Computed values

## ordered Sn0.2Si0.8C in R3m, No. 160, (0001) plane strained biaxially by +0.5%
PBE results
unit-cell parameter a: 3.209 Å
unit-cell parameter c: 39.38 Å
ρ_calc: 4.128 g/cm^3
⟨d_NN⟩: 1.914 Å
smallest first-neighbour distance of silicon: 1.853 Å
longest Si bond length in the first coordination shell: 1.954 Å

## AlGa2N3 in P3m1, No. 156
GLLB-SC results
calculated smallest valence-to-conduction band gap at the same k-point: 3.840 eV
experiment: AlGa2N3 (alloy, P63mc): band gap 4.09 eV (film, photoluminescence peak)

## HfPd4Se5Te5 in P3m1, No. 156
PET-OMat-S (machine-learned potential) results
remark: doubtful: it includes the strain energy of another functional's geometry
enthalpy of formation: -0.4 eV atom⁻¹

## γ-InSe in R3m, -0.5% biaxial strain in the (0001) plane
PBE+D3(BJ) results
m_e*: 0.07 m_0
experiment: unstrained InSe (gamma polytype, rhombohedral, R3m): electron mass 0.138 m_e (in the basal plane, cyclotron mass measurement)

## O6TeW in P4/mmm, No. 123
PBEsol results
remark: doubtful
directionally averaged hole effective mass (harmonic mean): 1.383 m_0

## CsKGe2Br6 in Pm, -3% uniaxial strain along [100], other dimensions held
PBEsol results
energy difference ΔE with respect to the unstrained lattice: 2.253 meV atom⁻¹
uniaxial normal stress (compression negative): -0.659 GPa

## PdPtTe2 in Pmmm, No. 47, [001] axis strained uniaxially by +3%
PET-OMat-S (machine-learned potential) results
mean atomic volume: 27 A^3/atom

## ordered Ge0.75Si0.25 in P3m1, No. 156, (0001) biaxial strain, ε_∥ = -4.5%, ε_⊥ = 0
Tersoff (force field) results
energy difference ΔE with respect to the unstrained lattice: 63.06 meV atom⁻¹
half-trace of the in-plane stress tensor (compression negative): -11.29 GPa

## Ge2Ru in Fm-3m, No. 225
PBEsol results
lowest q = 0 optical phonon frequency ν_opt (minus sign if imaginary): 153.5 cm⁻¹

## CSi5Sn2 in Cmm2, No. 35, [100] axis strained uniaxially by -2%
PET-OMAD-S (machine-learned potential) results
mean atomic volume: 20 A^3/atom

## Ge4NbZr in F222, No. 22
r2SCAN results
near-Fermi-level density of states (DOS, window half-width ≈ 0.2 eV): 0.304 states/eV per atom

## zinc metatitanate in Pm-3m, No. 221, under an applied pressure of 8 GPa
PBEsol+U results
lowest q = 0 optical phonon frequency ν_opt (minus sign if imaginary): -335.4 cm⁻¹

## Ge4Ir3La2Mn3 in P2/m, No. 10, (001) plane strained biaxially by -1.5%
r2SCAN results
near-Fermi-level density of states (DOS, window half-width ≈ 0.4 eV): 0.504 states/eV per atom
spin polarisation of the electronic states near the Fermi level: -21.67 %
maximum site-projected spin moment: 3.009 μB

## Zn6S4TeSe in R3
MACE-MPA-0 (machine-learned potential) results
mean atomic volume: 22 A^3/atom

## Ba2H3NO6 in P-62m, No. 189, (0001) plane strained biaxially by +3.6%
PBEsol results
mean atomic volume: 14 A^3/atom
experiment: unstrained Ba2H3NO6 (P-62m): volume 13.09 Å³/atom (150 K, diffraction)

## Al3As2Ga3Sb4 in Cm, No. 8, (100) biaxial strain, ε_∥ = -2.4%, ε_⊥ = 0
r2SCAN results
calculated E_gap: 0.7 eV

## O5TiW in Amm2, No. 38, (100) plane strained biaxially by -1.5%
PBE results
mean atomic volume: 13 A^3/atom

## BrPV, 2D form, strained +2% along both in-plane axes
HSE06 results
remark: doubtful: a missing or small moment may come from starting with too little spin, or none
calculated E_gap: 0.0 eV

## wurtzite BAs in P63mc, +2% biaxial strain in the (0001) plane, other dimensions held
PBE results
lowest q = 0 optical phonon frequency ν_opt (minus sign if imaginary): 131.8 cm⁻¹
⟨ε_∞⟩: 9.836
direction-averaged n(0): 3.136
experiment: unstrained BAs (F-43m): refractive index 3.02 (single crystal, at 778 nm, Brewster angle)

## Hf3Co3Ge2Si in P-62m
PBE results
near-Fermi-level density of states (DOS, window half-width ≈ 0.2 eV): 0.640 states/eV per atom
spin polarisation of the electronic states near the Fermi level: 7.66 %
maximum site-projected spin moment: 0.270 μB

## B2 CoAl in Pm-3m, +2% biaxial strain in the (001) plane, other dimensions held
PBE results
near-Fermi-level density of states (DOS, window half-width ≈ 0.2 eV): 0.477 states/eV per atom
mean magnitude of the group velocity on the Fermi surface: 2.694 10⁵ m/s
energy difference ΔE with respect to the unstrained lattice: 11.32 meV atom⁻¹
half-trace of the in-plane stress tensor (compression negative): 7.535 GPa

## MgO6Zn5 in R3, No. 146, (0001) plane strained biaxially by -1%
vdW-DF-cx results
m_e*: 0.19 m_0

## Pt3PdSi4 in Pm
PBE results
mean atomic volume: 15 A^3/atom

## AuIn3Sn in Cm, No. 8, (001) plane strained biaxially by +1.2%
PET-MAD-S 1.6 (machine-learned potential) results
mean atomic volume: 25 A^3/atom

## ordered Ga0.4In0.6P0.6As0.4 in Imm2, No. 44
GFN1-xTB (tight binding) results
lowest q = 0 optical phonon frequency ν_opt (minus sign if imaginary): 35.30 cm⁻¹

## CdI2-type tin diselenide, [11-20] axis strained uniaxially by +1.5%
revPBE+D3(BJ) results
mean atomic volume: 25 A^3/atom
experiment: unstrained SnSe2 (P-3m1): volume 25.73 Å³/atom (diffraction)

## GeSb2Se2Te2 in I-4m2, No. 119
PET-OMAD-S (machine-learned potential) results
remark: without LO-TO splitting
highest-frequency Γ mode without LO–TO splitting: 134 cm⁻¹

## Tb3Ni2Tl2P4 in P-3m1
PBE results
mean atomic volume: 22 A^3/atom

## ordered Hf0.25Zr0.75O2 in R-3m, No. 166
PBE results
m_e*: 0.89 m_0

## ordered GaP0.5Sb0.5 in P3m1, No. 156
PBEsol results
enthalpy of formation: -0.2 eV atom⁻¹

## Co3Ir2Ni in C2/m, No. 12, uniaxial strain ∥ [001]: +2.4%, transverse dimensions constant
PBE results
magnetic moment per atom: 1.0 μB per atom

## ordered MgS0.75Te0.25 in P3m1, No. 156
PBEsol results
m_e*: 0.24 m_0